Calculated properties

Task: estimate the r2SCAN linear response, Monte Carlo result for Fe$_2$Sr$_3$O$_5$Br$_2$ (I4/mmm).
Answer: linear-response Néel temperature T$_N$ 556 K
When it is measured, the Néel temperature is 540 K (roughly, from the magnetic susceptibility, on a polycrystal).